Computed values

crystal & space group & expt. & theory & result \\
\hline
RbTlO & C2/m & - & r²SCAN+rVV10 & net magnetic moment 0.00 μB/atom \\
CeTcB2 & Pnma & - & r2SCAN & formation energy -0.54 eV/atom \\
Li2BeSiO4 & I-4 & - & r²SCAN, harmonic & lowest optical phonon at Γ (negative if imaginary) by r2SCAN 321 cm⁻¹; highest phonon at Γ without the LO shift by r2SCAN 904 cm⁻¹; lowest phonon among the waves that double the cell (negative if imaginary) by r2SCAN 152 cm⁻¹; most imaginary phonon (negative, or 0 if there is none) by r2SCAN 0 cm⁻¹; top of the phonon spectrum by r2SCAN 1053 cm⁻¹; mean phonon frequency by r2SCAN 528 cm⁻¹ \\
Cs3CuFeO4 & C2/c & - & r2SCAN & formation energy -1.39 eV/atom \\
nickel ferrite (NiFe$_{2}$O$_{4}$) & Pmma & NiFe2O4 (spinel, Fd-3m): density = 5.37 g/cm³ (X-ray density) & r²SCAN+U & density 5.23 g/cm³; energy above competing phases 59 meV/atom \\
Sc4ZrAlSi4 & Cmcm & - & PBE & formation energy -0.74 eV/atom \\
NaB$_{2}$F$_{7}$ & C2 & - & PBE & density 1.74 g/cm³; energy above competing phases 3 meV/atom; cohesive energy 5.06 eV/atom \\
Fe$_{9}$Co$_{4}$Si$_{3}$ & Fm$\bar{3}$m & - & r2SCAN & largest atomic moment 2.94 μB; magnetisation 1.80 T; size of the spin polarisation at Fermi level 19 %; lead of parallel spins over the best other order 34 meV per magnetic atom \\
FeF$_{2}$·2H$_{2}$O & C2/m & - & r²SCAN+rVV10 & largest atomic moment 3.44 μB; magnetisation 0.00 T; lead of parallel spins over the best other order -2 meV per magnetic atom \\
Ra$_{2}$CrWO$_{6}$ & Cmc2$_{1}$ & - & r²SCAN+U+rVV10 & net magnetic moment 0.00 μB/atom \\
LaBe2H7 & Pa-3 & - & r2SCAN & volume 9.3 Å³/atom \\
tetragonal gadolinium niobate & - & GdNbO4 (C2/c): optical gap = 4.93 eV (from a fit that allows for excitons, at an unstated temperature, by diffuse reflectance, on a powder) & r²SCAN+rVV10 & calculated band gap 4.39 eV \\
MoO$_{2}$(HPO$_{4}$)·H$_{2}$O & P2$_{1}$/m & - & r²SCAN+D4 & calculated band gap 3.49 eV \\
ScNi$_{5}$ & P6/mmm & - & r2SCAN & net magnetic moment 0.32 μB/atom \\
YAuAl & P-62m & - & r2SCAN & density 8.32 g/cm³; energy above competing phases 12 meV/atom; cohesive energy 4.58 eV/atom; states at Fermi level 0.52 per eV per atom \\
Ba2MnTiO6 & R-3m & - & r²SCAN+U & largest atomic moment 2.65 μB; magnetisation 0.00 T; lead of parallel spins over the best other order -6 meV per magnetic atom \\
Fe2P-type CoNiP & - & - & r2SCAN & formation energy -0.42 eV/atom \\
HgO2 & Pbca & - & r²SCAN+rVV10 & net magnetic moment 0.00 μB/atom \\
RbTi$_{2}$F$_{7}$ & P4/mmm & - & r²SCAN+U & density 3.18 g/cm³; energy above competing phases 23 meV/atom \\
LiFe2F5 & Fddd & - & r²SCAN+U & volume 13.6 Å³/atom \\
Ni$_{2}$Al$_{2}$O$_{5}$ & C2/m & - & r²SCAN+U & largest atomic moment 1.65 μB; magnetisation 0.00 T; lead of parallel spins over the best other order -76 meV per magnetic atom \\
hexagonal GaTe & P63/mmc & GaTe (C2/m): formation enthalpy = -0.40421 eV/atom (298 K, calorimetry) & r²SCAN+rVV10 & formation energy -0.41 eV/atom \\
Lu7Ir2Te2 & Imm2 & - & r2SCAN & net magnetic moment 0.00 μB/atom \\
TlMoBr$_{4}$ & C2 & - & rev-vdW-DF2 & volume 29.5 Å³/atom \\
Fe$_{7}$NiN$_{2}$ & Fm$\bar{3}$m & - & r2SCAN & volume 10.8 Å³/atom \\
NiPd$_{3}$ & I4/mmm & - & PBE & largest atomic moment 0.96 μB; magnetisation 0.37 T; size of the spin polarisation at Fermi level 77 %; lead of parallel spins over the best other order 65 meV per magnetic atom \\
PbSbO$_{2}$I & C2/m & - & vdW-DF-cx & net magnetic moment 0.00 μB/atom \\
Co$_{2}$Ni$_{2}$Be$_{3}$P & P$\bar{4}$m2 & - & r2SCAN & net magnetic moment 0.00 μB/atom \\
RbLaTiO$_{4}$ & P4/nmm & - & HSE06 & formation energy -3.07 eV/atom \\
inverse spinel magnesium cobaltite & Imma & - & r2SCAN & net magnetic moment 0.00 μB/atom \\
Ce$_{3}$PbB & Pm$\bar{3}$m & - & PBE & largest atomic moment 0.61 μB; magnetisation 0.20 T; size of the spin polarisation at Fermi level 55 %; lead of parallel spins over the best other order 15 meV per magnetic atom \\
MoFe$_{4}$Al$_{8}$ & I4/mmm & - & r2SCAN & volume 13.7 Å³/atom \\